1. In3GaP3As (R3m): HSE06 volume 25.0 Å³/atom
2. B2 MgAg (Pm-3m): SevenNet-l3i5 (machine-learned potential) volume 18.6 Å³/atom; vs experiment: volume 17.64 Å³/atom (diffraction)
3. tetragonal GeSi3O8 (P-4): AM05 volume 15.7 Å³/atom
4. monoclinic Nb6Cr (C2/m): MACE-MPA-0 (machine-learned potential) volume 17.2 Å³/atom
5. Ti3Rh3Ni2B (P-62m): GGA-PBEsol volume 12.4 Å³/atom
6. Nb2Ru3Sn2 (R3m): HSE06 volume 17.2 Å³/atom
7. orthorhombic BaScAuTe3 (Cmcm): HSE06 volume 30.4 Å³/atom
8. rhombohedral Ba2AsI (R-3m): SG4 volume 40.2 Å³/atom
9. rhombohedral CdZnTe2 (R3m): GGA-PBEsol volume 31.1 Å³/atom
10. Cs2VF4 (I4/mmm): LDA volume 17.3 Å³/atom
11. BiO2 (C2/c), +1% uniaxial strain along [001]: r²SCAN volume 14.4 Å³/atom; vs experiment: unstrained BiO2 (C2/c): volume 13.98 Å³/atom (diffraction)
12. monoclinic Ga3AlPN3 (Pm), -0.8% [100] uniaxial strain: r²SCAN volume 13.0 Å³/atom
13. ZrTi2Pt3Si3 (P3m1), +2% biaxial strain in the (0001) plane: PET-OMat-S (machine-learned potential) volume 18.2 Å³/atom
14. orthorhombic AgSn2 (Pnnm): r²SCAN volume 25.6 Å³/atom
15. tetragonal Zn4SnSiO8 (I-4): HSE06 volume 12.5 Å³/atom
16. tetragonal RuCo3Al4 (P4/mmm): HSE06 volume 11.7 Å³/atom
17. Mg2CdTe3 (Cc): TM volume 33.5 Å³/atom
18. tetragonal NbGeAs (I4mm): TM volume 16.0 Å³/atom
19. orthorhombic Zn2Cd3SSe4 (Imm2), +1.5% (001) biaxial strain: Stillinger-Weber (force field) volume 25.5 Å³/atom
20. A15 Cr3Ge, -3% (111) biaxial strain: HSE06 volume 11.1 Å³/atom
21. orthorhombic Ag2AsS3 (Imm2): PET-OMat-S (machine-learned potential) volume 23.2 Å³/atom
22. PbBiO2F (P21/m): GGA-PBEsol volume 18.1 Å³/atom
23. tetragonal PdAgSn4 (P4/mmm): MACE-MPA-0 (machine-learned potential) volume 25.1 Å³/atom
24. hexagonal TiPdGe (P-62m): SevenNet-0 (machine-learned potential) volume 16.0 Å³/atom; vs experiment: volume 15.52 Å³/atom (293 K, diffraction)
25. full-Heusler ScPd2Sn, +1% [001] uniaxial strain: GGA-PBEsol volume 17.1 Å³/atom; vs experiment: unstrained ScPd2Sn (Fm-3m): volume 17.19 Å³/atom (diffraction)
26. tetragonal MnPd8 (I4/mmm): HSEsol volume 14.5 Å³/atom
27. trigonal CsNaSeF6 (P312), -1% (0001) biaxial strain: GGA-PBEsol volume 20.0 Å³/atom
28. rhombohedral Ta2InC (R3m): GGA-PBEsol volume 15.2 Å³/atom
29. monoclinic Mg2Cd2STe3 (Cm), -3.6% (001) biaxial strain: r²SCAN volume 30.6 Å³/atom
30. monoclinic Mg2CdSc6In3 (C2/m), +2.4% (100) biaxial strain: PET-MAD-S 1.6 (machine-learned potential) volume 22.8 Å³/atom
31. La2NSeF (C2/m): AM05 volume 21.9 Å³/atom
32. hexagonal WMoTiC3 (P-6): AM05 volume 10.3 Å³/atom